Calculated properties

When CNNbTa [P-6] (+1.5% biaxial strain in the (11-20) plane) is calculated with DFT (PBE), the lattice constant a is 5.322 Å, the length of lattice vector c is 6.009 Å, the density ρ is 10.27 g/cc, the mean nearest-neighbour distance is 2.112 Å, the smallest first-neighbour distance of nitrogen is 2.028 Å and the longest N bond length in the first coordination shell is 2.266 Å.
Measurements on CSi (P63mc) find a band gap of 3.26 eV (4H, indirect). When 4H-CSi [P63mc] is calculated with DFT (r2SCAN), the computed band gap is 2.6 eV.
When MnP-type FeAs [Pnma] is calculated with LAK, the net magnetization is 0.0 μ_B/atom.
When GeSi6Sn [P1] is calculated with DFT (PBE), the lattice constant a is 3.986 Å, the length of lattice vector b is 6.909 Å, the length of lattice vector c is 6.925 Å, the density ρ is 3.321 g/cc and the mean nearest-neighbour distance is 2.401 Å.
As measured, GeMgO3 (Pbca) at ambient pressure has an optical gap of 5.68 eV (polycrystal, 295 K, diffuse reflectance). When ilmenite-type GeMgO3 [R-3] (at 1.5 GPa) is calculated with GLLB-SC, the computed minimum direct band gap is 6.879 eV.
When monoclinic Cu2GeS3 (+1% biaxial strain in the (001) plane) is calculated with CHGNet 0.3.0 (machine-learned potential), the volume is 19 Å^3/atom.
When Fe2CoNiB2 [Pma2] (+1.5% biaxial strain in the (001) plane) is calculated with PET-OMat-S (machine-learned potential), the E(ε) − E(0) is 4.361 meV atom⁻¹ and the mean in-plane normal stress in the tension-positive convention is 5.172 GPa.
We ran DFT (PBE) on CCr2NNb2 [P4mm] (+3% uniaxial strain along [100]) and found that its volume is 12 Å^3/atom.
When YFe3GaBi intermetallic [P-6m2] (+1.5% uniaxial strain along [1-100]) is calculated with SevenNet-0 (machine-learned potential), the E(ε) − E(0) is 1.132 meV atom⁻¹ and the uniaxial stress (tension positive) is 1.317 GPa.
We ran PW91 on barium calcium titanium oxide (BaCaTi2O6) [P4/mmm] (-1% uniaxial strain along [001]) and found that its conduction-band effective mass is 0.55 m_0.
We ran DFT (PBE) on calcium mercury copper oxide (Ca3HgCu2O6) [P2/m] and found that its average nearest-neighbor distance at the 4-coordinate Hg site is 2.167 Å.
When scandium gallium nitride (ScGaN2) [C2/m] is calculated with DFT (PBE), the density ρ is 5.511 g/cc, the mean nearest-neighbour distance is 2.155 Å, the lattice constant a is 10.33 Å, the length of lattice vector b is 3.120 Å, the length of lattice vector c is 5.401 Å and the β (conventional cell) is 98.89 deg.
We ran PBE0@PBE on WMo3Te8 [Pmm2] and found that its computed minimum direct band gap is 1.976 eV.
Measurements on unstrained AuCd (Pm-3m) find a volume of 18.30 Å³/atom (diffraction). We ran PET-OMAD-S (machine-learned potential) on B2 AuCd [Pm-3m] (-0.5% biaxial strain in the (110) plane) and found that its volume is 18 Å^3/atom.
When Sn [P63/mmc] is calculated with PET-OMat-S (machine-learned potential), the minimum optical phonon frequency ω_min at the Γ point (imaginary modes negative) is 22.55 cm⁻¹.
When S5Se3Sn4 [Cm] (Cm order with 54% unlike pairs) is calculated with PBE+D3(BJ), the density ρ is 5.093 g/cc, the mean nearest-neighbour distance is 2.621 Å, the lattice constant a is 24.42 Å, the length of lattice vector b is 3.735 Å, the length of lattice vector c is 6.455 Å and the β (conventional cell) is 105.1 deg.
We ran DFT (PBE) on NiCu [Pm-3m] (on the lattice of NiAl) (remark: without LO-TO splitting) and found that its top zone-centre optical mode is 230 cm⁻¹.
When As4B2Ba3 [P212121] (at 4 GPa) is calculated with revPBE+D3(BJ), the computed band gap is 0.9 eV.
When a sheet of In4N3Cl3 is calculated with DFT (PBE) (remark: doubtful), the ionisation energy is 5.9 eV.
We ran DFT (PBEsol) on ZrTiCu2 intermetallic [Amm2] and found that its E_f is -0.1 eV per atom.
We ran PW91 on Cs2CuF6 [Fm-3m] (-4.5% biaxial strain in the (001) plane, other dimensions held) and found that its computed band gap is 0.0 eV.
We ran DFT (PBEsol) on hafnium molybdenum nitride (HfMoN2) [P-3m1] and found that its volume is 11 Å^3/atom.
We ran SCAN on tin tungsten oxide (SnWO5) [I4mm] (remark: doubtful) and found that its hole eff. mass (directional harmonic avg.) is 1.495 m_0.
When sodium lithium manganese sulfide (NaLiMn2S4) [Pmm2] (+0.5% biaxial strain in the (001) plane) is calculated with DFT (PBE) (remark: not the ground state), the lattice constant a is 3.497 Å, the length of lattice vector b is 5.320 Å, the length of lattice vector c is 7.623 Å, the density ρ is 3.138 g/cc, the mean nearest-neighbour distance is 2.463 Å and the smallest first-neighbour distance of sodium is 2.677 Å.
We ran DFT (LDA) on gallium aluminum arsenide (GaAlAs2) [P3m1] and found that its GH is 43.15 GPa, its Young's modulus (Voigt–Reuss–Hill average) is 108.4 GPa, its elastic stiffness coefficient c11 is 137.7 GPa, its elastic stiffness coefficient c12 is 48.78 GPa and its elastic stiffness coefficient c13 is 33.50 GPa.
In experiments on Ge (Fd-3m), the bulk modulus is 76 GPa (isotropic aggregate from single-crystal elastic data). We ran GFN1-xTB (tight binding) on beta-tin Ge [I41/amd] and found that its compression modulus is 102 GPa.
When CoNi2Al [R-3m] is calculated with EAM (force field) (remark: doubtful: it relaxed to a cell whose proportions differ from the given one's by over 8%), the compression modulus is 110 GPa.
When WMo4 intermetallic [I4/m] (+1% biaxial strain in the (100) plane) is calculated with DFT (PBE), the mean density of states in a window of roughly ±0.2 eV centred on EF is 0.571 states/eV per atom.
Measurements on GaTe0.5Se0.5 (alloy, monoclinic, C2/m) find a band gap of 1.8 eV (nanostructure, photoluminescence). We ran r2SCAN+D3(BJ) on Ga2SeTe [P3m1] (+1.6% biaxial strain in the (0001) plane, other dimensions held) and found that its computed minimum direct band gap is 0.494 eV.
When Li3YBr6 [Fm-3m] is calculated with DFT (r2SCAN) (remark: doubtful), the hole eff. mass (directional harmonic avg.) is 1.222 m_0.
We ran HSE03 on In2AlP2As [P3m1] and found that its computed band gap is 1.1 eV.
Experiment gives unstrained WO3 (P21/c) an electron mass of 0.9 m_e (298 K, approximate value). When tungsten oxide (WO3) [Cmcm] (-3% uniaxial strain along [100], other dimensions held) is calculated with DFT (r2SCAN), the conduction-band effective mass is 0.34 m_0.